First-principles data

## BiAgP2Se6 in R-3
r2SCAN+rVV10 results
cell volume per atom: 25.7 Å^3/atom
expt.: volume 25.30 Å³/atom (293 K, diffraction)

## HfB2O5 in P21/c
PBE0 results
lattice parameter a: 4.386 Å
cell length b: 6.896 Å
lattice constant c: 8.960 Å
β: 90.65 degrees
expt.: a = 4.384, b = 6.905, c = 8.973 Å (X-ray diffraction, on the paper's own axes)

## mohite (SnCu2S3)
vdW-DF-cx results
lattice parameter a: 6.624 Å
cell length b: 11.467 Å
lattice constant c: 6.653 Å
β: 109.68 degrees
expt.: a = 6.66, b = 11.54, c = 6.66 Å (powder, XRD, on the paper's own axes)

## LiBO2 in P21/c
BLYP results
lattice parameter a: 5.675 Å
cell length b: 4.418 Å
lattice constant c: 6.799 Å
β: 108.93 degrees
expt.: a = 5.853, b = 4.346 Å (monoclinic, infinite BO2 chains, single crystal, P2_1/c setting, single-crystal XRD, on the paper's own axes)

## AsI3 in R-3
vdW-DF2 results
lattice parameter a: 7.504 Å
lattice constant c: 22.048 Å
expt.: a = 7.19, c = 21.38 Å (DO5)

## defect stannite In2HgTe4
BLYP results
lattice parameter a: 6.505 Å
lattice constant c: 13.463 Å
expt.: a = 6.186, c = 12.37 Å (defect stannite)

## ZrSiS in P4/nmm
MS2 results
lattice parameter a: 3.546 Å
lattice constant c: 8.083 Å
expt.: a = 3.545, c = 8.058 Å (tetragonal PbFCl type, single crystal, 293 K, single-crystal X-ray diffraction)

## potassium molybdenum oxide (K2Mo3O10) in C2/c
r2SCANh results
lattice parameter a: 13.996 Å
cell length b: 7.927 Å
lattice constant c: 8.880 Å
β: 98.97 degrees

## intermetallic WAl4 in Cm
BEEF-vdW, with its ensemble's spread results
ΔHf: -0.14 eV atom⁻¹

## rock-salt BaTe in Fm-3m, on the r2SCAN+rVV10 structure
G0W0 from HSE06 results
theoretical energy gap: 3.16 eV

## TiCoSn in F-43m
r2SCAN meta-GGA results
Ti spin moment: 0.26 μ_B
Co spin moment: 1.16 μ_B

## cubic SnBaO3 in Pm-3m
vdW-DF-cx results
ΔHf: -2.37 eV atom⁻¹

## orthorhombic PbBr2
LAK results
lattice parameter a: 8.300 Å
cell length b: 4.833 Å
lattice constant c: 9.915 Å
expt.: a = 8.059, b = 4.732, c = 9.54 Å (diffraction, on the paper's own axes)

## Sc5Si3 in P63/mcm
revPBE results
ΔHf: -0.75 eV atom⁻¹
expt.: formation enthalpy -719.1 kJ/mol (solute-solvent drop calorimetry at 1473 K)

## potassium iodide (KI) in Fm-3m, cell and ions relaxed in r2SCAN+rVV10
HSE06 with spin-orbit coupling results
theoretical energy gap: 4.69 eV
expt.: band gap 6.2 eV (rocksalt)

## hcp Sc in P63/mmc
revTPSS results
total magnetic moment per atom: 0.00 μ_B/atom

## strontiofluorite (SrF2)
DFT (PBE) results
long-wavelength transverse optical (TO) phonon frequency: 195 cm^-1
expt.: zone-centre TO phonon 219 cm⁻¹ (infrared absorption maximum)

## orthorhombic I
AM05 results
remark: it relaxed far from the starting structure
lattice parameter a: 17.070 Å
cell length b: 4.486 Å
lattice constant c: 9.757 Å
expt.: a = 4.78, c = 9.77 Å (on the paper's own axes)

## wolframite-type MoMnO4
r2SCAN+U results
cell volume per atom: 11.4 Å^3/atom
expt.: MoMnO4 (C2/m): volume 14.23 Å³/atom (diffraction)

## Heusler MnRu2Si
r2SCAN+rVV10 results
cell volume per atom: 12.6 Å^3/atom

## CaTiSiO5 in C2/c
DFT (PBE) results
bulk modulus B0: 121 GPa
expt.: bulk modulus 131.4 GPa (titanite structure, A2/a, isothermal, high-pressure phase, fit to data above 3.6 GPa, K' fixed at 4, high-pressure X-ray diffraction)

## FePS3 in C2/m
LAK results
lattice parameter a: 5.986 Å
cell length b: 10.493 Å
lattice constant c: 6.907 Å
β: 106.89 degrees
expt.: a = 5.947, b = 10.3, c = 6.722 Å (monoclinic C2/m layered, diffraction, on the paper's own axes)

## Ba4Ge3S9Cl2 in P63
MS2 results
lattice parameter a: 9.877 Å
lattice constant c: 12.161 Å
expt.: a = 9.82, c = 12.054 Å (hexagonal)

## LiI in Fm-3m, on the r2SCAN+rVV10 structure
r2SCAN with spin-orbit coupling, by independent particles and with the shift to HSE06's gap, at long wavelengths results
refraction index: 2.03
birefringence magnitude: 0.000
expt.: refractive index 1.955 (at 589.3 nm)

## α-IrNa2O3
B3LYP results
remark: without LO-TO splitting
ω_max(Γ): 571 cm^-1

## Nd10OSe14 in I41/acd
LAK results
remark: 4f levels left out
theoretical energy gap: 1.93 eV

## AlTi3C2 MAX phase
PBEsol, Reuss's bound at 300 K, on the crystal relaxed again in that results
bulk modulus B0: 161 GPa
expt.: bulk modulus 165 GPa (295 K)

## P-phase NaNbO3 in Pbcm
LAK results
lattice parameter a: 5.533 Å
cell length b: 5.643 Å
lattice constant c: 15.428 Å
expt.: a = 5.506, b = 5.566, c = 15.52 Å (diffraction, on the paper's own axes)

## mullite-type Mn2BiO5
PBE+D3 results
c33: 271 GPa
c44: 79.1 GPa
c66: 68.2 GPa

## wulfenite (MoPbO4)
revPBE+D3 results
remark: D3 may have made this false
G_iso: 14.4 GPa
isotropic Young's modulus: 39.3 GPa
polycrystalline Poisson's ratio ν: 0.361
c11: 81.0 GPa
c12: 48.0 GPa
c13: 27.7 GPa
expt.: shear modulus 24.45 GPa (298 K, Hill average from single-crystal elastic constants, ultrasonic pulse), Young's modulus 66 GPa, Poisson's ratio 0.35, C11 109.2 GPa (experiment of Coquin 1971), C12 63.2 GPa (experiment of Gabrielyan 1975), C13 52.8 GPa (experiment of Coquin 1971)

## lanthanum boride (LaB6) in Pm-3m
r2SCAN meta-GGA results
lattice parameter a: 4.152 Å
expt.: a = 4.154 Å (CaB6 type)

## CaMg2Bi2 in P-3m1
r2SCAN+D4 results
cell volume per atom: 29.8 Å^3/atom
expt.: volume 29.76 Å³/atom (diffraction)